DFT results

Q: What does r2SCAN+rVV10 give for Ag5RhBr12 [C2/m]?
A: The number of electrons in occupied 4d states per Ag atom is 9.7, the band center ε_4d − E_F of occupied Ag states is -3.11 eV, the number of electrons in occupied 4d states per Rh atom is 7.8, the band center ε_4d − E_F of occupied Rh states is -2.53 eV, the number of electrons in occupied 4p states per Br atom is 5.3 and the band center ε_4p − E_F of occupied Br states is -2.53 eV.

Task: estimate the r2SCAN+rVV10 result for ordered Sr1.5Ca0.5Sb [Immm].
Answer: N(E_F) 0.21 per eV per atom

Q: What does r²SCAN give for intermetallic RhPd2AgIn4 [R-3m]?
A: The bulk modulus B_0 is 123 GPa.

Task: estimate the r2SCAN+rVV10 result for Tl4La3CeSe8 [R-3m].
Answer: distance to the convex hull 0.0 meV/atom, cohesive energy 4.63 eV per atom, density 6.61 g/cm^3 and ΔE_f with SOC -1.590 eV per atom

Q: What does HSE06 give for ordered Bi2Te1.5S1.5 [R3m]?
A: The calculated smallest direct gap is 0.73 eV and the calculated E_gap with SO coupling is 0.00 eV.
As measured, Bi2Te1.5S1.5 (alloy, R-3m) has a band gap of 0.2 eV (ARPES at 10-80 K).

Q: What does r2SCAN+rVV10 give for Mn3Si2Te6 [P-31c]?
A: The average Bader volume per Mn atom is 14.1 Å3, the average Bader volume per Si atom is 16.2 Å3 and the average Bader volume per Te atom is 37.7 Å3.

Task: estimate the r2SCAN+rVV10 result for BiSn5Se6 (bismuth tin selenide) [C2/m].
Answer: unscreened Drude plasma energy 3.46 eV, minimum unscreened plasma energy over polarizations 2.65 eV, first (lowest) plasmon energy 15.45 eV, solar absorptance α_s (opaque) 40 %, visible light transmission (VLT) through a 10 nm film 9 % and hyperbolic bandwidth 0.00 eV

Q: What does r2SCAN+rVV10 give for intermetallic Ba8PdPt3 [R-3m]?
A: The number of electrons in occupied 5p states per Ba atom is 6.0, the band center ε_5p − E_F of occupied Ba states is -14.18 eV, the number of electrons in occupied 4d states per Pd atom is 9.7, the band center ε_4d − E_F of occupied Pd states is -2.92 eV, the number of electrons in occupied 5d states per Pt atom is 9.5 and the band center ε_5d − E_F of occupied Pt states is -3.02 eV.

Q: What does r²SCAN give for Pd2MnAl [P4/mmm]?
A: The mean Bader effective charge Q_B of Pd is -1.33 e, the mean Bader effective charge Q_B of Mn is 0.77 e and the mean Bader effective charge Q_B of Al is 1.89 e.

Q: What does r2SCAN+rVV10 give for RbPbAs [P3m1]?
A: The formation energy is -0.44 eV per atom.

Task: estimate the r²SCAN result for Ti3VC2Sb2 [P3m1].
Answer: ε′(633 nm) -3.9 and Im(ε) at 633 nm 18

Q: What does r²SCAN give for YRhPdGe2 (yttrium rhodium palladium germanide) [P4/nmm]?
A: The absorption cross section per particle volume (C_abs/V) for a small sphere immersed in water, 400 to 700 nm is 20 μm²/μm³ and the absorption cross section per particle volume (C_abs/V) for a small sphere immersed in water, 700 to 1350 nm is 5.5 μm²/μm³.

Q: What does r²SCAN give for intermetallic CaYPdPt [Amm2]?
A: The average Bader volume per Ca atom is 13.5 Å3, the average Bader volume per Y atom is 16.2 Å3, the average Bader volume per Pd atom is 28.8 Å3 and the average Bader volume per Pt atom is 31.5 Å3.

Q: What does r²SCAN give for Ta5W4Cr [P4/mmm]?
A: The principal component of the electric field gradient at the chromium site is -0.83 ×10²¹ V/m², the electric field gradient asymmetry η at the chromium nucleus is 0.00, the magnitude of C_Q(Cr) is 2.99 MHz and the highest nuclear quadrupole resonance frequency of chromium is 1.50 MHz.

Q: What does HSE06 give for C22H32N6O6 [P-1]?
A: The calculated smallest direct gap is 4.24 eV and the calculated E_gap with SO coupling is 4.24 eV.

Task: estimate the r²SCAN result for intermetallic PrNi3In6 [Pmmn].
Answer: number of electrons in occupied 5p states per In atom 2.1 and band center ε_5p − E_F of occupied In states -3.29 eV